First-principles data

Crystal & Symmetry & System & Method & Result & measured \\
\hline
RbGaCuAs2 & P-4m2 & at 6 GPa & LDA & lattice parameter along the a axis 3.717 Å; cell parameter along the c axis 8.114 Å; ρ 5.460 g cm⁻³; average nearest-neighbour interatomic distance 2.567 Å; smallest first-neighbour distance of rubidium 3.106 Å; d$_{max}$ from Rb to its first coordination shell 3.106 Å & - \\
monoclinic Pt$_{8}$Ge$_{3}$Si$_{5}$ & Pm, monoclinic & - & LDA & lattice parameter along the a axis 5.608 Å; b-axis length 3.613 Å; cell parameter along the c axis 11.94 Å; ρ 13.17 g cm⁻³; average nearest-neighbour interatomic distance 2.419 Å; β (conventional cell) 90.19 degrees & - \\
orthorhombic Cd$_{2}$ZnSeTe$_{2}$ & Imm2, orthorhombic & +3% biaxial strain parallel to (100) & r²SCAN & lattice parameter along the a axis 4.304 Å; b-axis length 4.578 Å; cell parameter along the c axis 19.39 Å; ρ 5.426 g cm⁻³; average nearest-neighbour interatomic distance 2.701 Å; smallest first-neighbour distance of selenium 2.543 Å & - \\
rhombohedral Mg$_{2}$Zn$_{3}$O$_{5}$ & R3m, rhombohedral & [0001] axis strained uniaxially by -1% & PBE & lattice parameter along the a axis 3.277 Å; cell parameter along the c axis 39.40 Å; ρ 4.415 g cm⁻³; average nearest-neighbour interatomic distance 1.988 Å; smallest first-neighbour distance of magnesium 1.984 Å; d$_{max}$ from Mg to its first coordination shell 1.987 Å & - \\
tetragonal MgZn$_{4}$O$_{5}$ & I$\bar{4}$m2, tetragonal & [001] axis strained uniaxially by -2.25% & r²SCAN & lattice parameter along the a axis 3.260 Å; cell parameter along the c axis 22.23 Å; ρ 5.142 g cm⁻³; average nearest-neighbour interatomic distance 1.971 Å; smallest first-neighbour distance of oxygen 1.960 Å; d$_{max}$ from O to its first coordination shell 1.979 Å & - \\
CaCo2O3 & Pmmn & - & PBE+U & lattice parameter along the a axis 4.228 Å; b-axis length 10.32 Å; cell parameter along the c axis 3.644 Å & - \\
monoclinic Al$_{2}$PAs & Cm, monoclinic & - & PBEsol & lattice parameter along the a axis 13.08 Å; b-axis length 3.945 Å; cell parameter along the c axis 6.834 Å; ρ 3.058 g cm⁻³; average nearest-neighbour interatomic distance 2.394 Å & - \\
trigonal Nb$_{4}$CN$_{3}$ & P$\bar{3}$m1, trigonal & [0001] axis strained uniaxially by +1.5% & PBEsol & lattice parameter along the a axis 3.045 Å; cell parameter along the c axis 10.80 Å; ρ 8.150 g cm⁻³; average nearest-neighbour interatomic distance 2.186 Å; smallest first-neighbour distance of nitrogen 2.193 Å; d$_{max}$ from N to its first coordination shell 2.296 Å & - \\
monoclinic Si$_{4}$Ge$_{3}$Sn & Pm, monoclinic & +1% biaxial strain parallel to (001) & PBEsol & lattice parameter along the a axis 6.633 Å; b-axis length 4.020 Å; cell parameter along the c axis 6.856 Å; ρ 4.078 g cm⁻³; average nearest-neighbour interatomic distance 2.405 Å; smallest first-neighbour distance of tin 2.538 Å & - \\
cubic TaAg$_{3}$ & Pm$\bar{3}$m, cubic & [111] axis strained uniaxially by +3% & PBE & lattice parameter along the a axis 4.180 Å; ρ 11.48 g cm⁻³; average nearest-neighbour interatomic distance 2.916 Å; smallest first-neighbour distance of silver 2.916 Å; d$_{max}$ from Ag to its first coordination shell 2.994 Å; average strain perpendicular to the loading direction -0.941 % & - \\
AgLi2CuS2 & P-6m2 & at 8 GPa & PBEsol & lattice parameter along the a axis 4.011 Å; cell parameter along the c axis 5.892 Å; ρ 5.045 g cm⁻³; average nearest-neighbour interatomic distance 2.454 Å; smallest first-neighbour distance of silver 2.316 Å; d$_{max}$ from Ag to its first coordination shell 2.316 Å & - \\
rock-salt TaC & Fm-3m & - & PBE & lattice parameter along the a axis 4.477 Å; ρ 14.28 g cm⁻³; average nearest-neighbour interatomic distance 2.239 Å & a = 4.455 Å (cubic), density 14.1 g/cm³ \\
trigonal BaMg$_{2}$Bi$_{2}$ & P$\bar{3}$m1, trigonal & [0001] axis strained uniaxially by -1.2% & LDA & lattice parameter along the a axis 4.827 Å; cell parameter along the c axis 8.008 Å; ρ 6.206 g cm⁻³; average nearest-neighbour interatomic distance 3.029 Å; smallest first-neighbour distance of bismuth 2.915 Å; d$_{max}$ from Bi to its first coordination shell 2.931 Å & unstrained BaMg2Bi2 (Al2CaSi2 type, P-3m1): density 5.95 g/cm³ (X-ray density); unstrained BaMg2Bi2 (P-3m1): a = 4.86, c = 8.22 Å (diffraction) \\
tetragonal La$_{2}$TiRuO$_{6}$ & P4/mmm, tetragonal & under 4 GPa & r²SCAN & lattice parameter along the a axis 3.951 Å; cell parameter along the c axis 7.736 Å; ρ 7.187 g cm⁻³; average nearest-neighbour interatomic distance 2.089 Å; smallest first-neighbour distance of titanium 1.878 Å; d$_{max}$ from Ti to its first coordination shell 1.976 Å & - \\
orthorhombic TiSi$_{3}$O$_{8}$ & Immm, orthorhombic & - & PBE & lattice parameter along the a axis 5.546 Å; b-axis length 6.086 Å; cell parameter along the c axis 6.200 Å; ρ 4.128 g cm⁻³; average nearest-neighbour interatomic distance 1.797 Å & - \\
rhombohedral PbSi$_{5}$N$_{8}$ & R$\bar{3}$m, rhombohedral & - & PBEsol & lattice parameter along the a axis 5.652 Å; cell parameter along the c axis 14.27 Å; ρ 5.800 g cm⁻³; average nearest-neighbour interatomic distance 1.856 Å; smallest first-neighbour distance of lead 2.136 Å; d$_{max}$ from Pb to its first coordination shell 2.136 Å & - \\
α-SnO & P4/nmm & - & PBE+D3(BJ) & lattice parameter along the a axis 3.838 Å; cell parameter along the c axis 4.747 Å; ρ 6.400 g cm⁻³; average nearest-neighbour interatomic distance 2.243 Å & a = 3.796 Å (litharge type (B10)), density 6.32 g/cm³ (black tetragonal) \\
tetragonal Sr$_{2}$HfZrO$_{6}$ & P4/mbm, tetragonal & +2.4% biaxial strain parallel to (001) & PBE & lattice parameter along the a axis 5.936 Å; cell parameter along the c axis 8.270 Å; ρ 6.166 g cm⁻³; average nearest-neighbour interatomic distance 2.212 Å; smallest first-neighbour distance of hafnium 2.057 Å; d$_{max}$ from Hf to its first coordination shell 2.129 Å & - \\
trigonal CsAu$_{3}$O$_{2}$ & P$\bar{3}$m1, trigonal & -2.25% biaxial strain parallel to (10$\bar{1}$0) & PBE & lattice parameter along the a axis 6.250 Å; cell parameter along the c axis 5.136 Å; ρ 7.403 g cm⁻³; average nearest-neighbour interatomic distance 2.332 Å; smallest first-neighbour distance of oxygen 2.037 Å; d$_{max}$ from O to its first coordination shell 2.044 Å & - \\
trigonal MoSi$_{2}$C$_{3}$ & P3m1, trigonal & - & PBEsol & lattice parameter along the a axis 3.087 Å; cell parameter along the c axis 16.16 Å; ρ 4.683 g cm⁻³; average nearest-neighbour interatomic distance 1.911 Å & - \\
tetragonal SnSi$_{3}$ & P$\bar{4}$m2, tetragonal & - & PBEsol & lattice parameter along the a axis 4.026 Å; cell parameter along the c axis 5.731 Å; ρ 3.627 g cm⁻³; average nearest-neighbour interatomic distance 2.432 Å & - \\
tetragonal W$_{4}$VN$_{5}$ & I4/m, tetragonal & under 3 GPa & PBEsol & lattice parameter along the a axis 6.828 Å; cell parameter along the c axis 4.218 Å; ρ 14.46 g cm⁻³; average nearest-neighbour interatomic distance 2.095 Å; smallest first-neighbour distance of tungsten 2.130 Å; d$_{max}$ from W to its first coordination shell 2.304 Å & - \\
rhombohedral europium(II) carbonate & R3m, rhombohedral & under 6 GPa & PBE & lattice parameter along the a axis 5.078 Å; cell parameter along the c axis 7.993 Å; ρ 5.915 g cm⁻³; average nearest-neighbour interatomic distance 1.539 Å; smallest first-neighbour distance of carbon 1.296 Å; d$_{max}$ from C to its first coordination shell 1.296 Å & - \\
hexagonal beryllium silicon nitride & P$\bar{6}$m2, hexagonal & - & PBE & lattice parameter along the a axis 2.928 Å; cell parameter along the c axis 5.210 Å; ρ 2.795 g cm⁻³; average nearest-neighbour interatomic distance 1.690 Å; shortest Be nearest-neighbor distance 1.690 Å & BeSiN2 (wurtzite, P63mc): density 3.24 g/cm³ (X-ray density) \\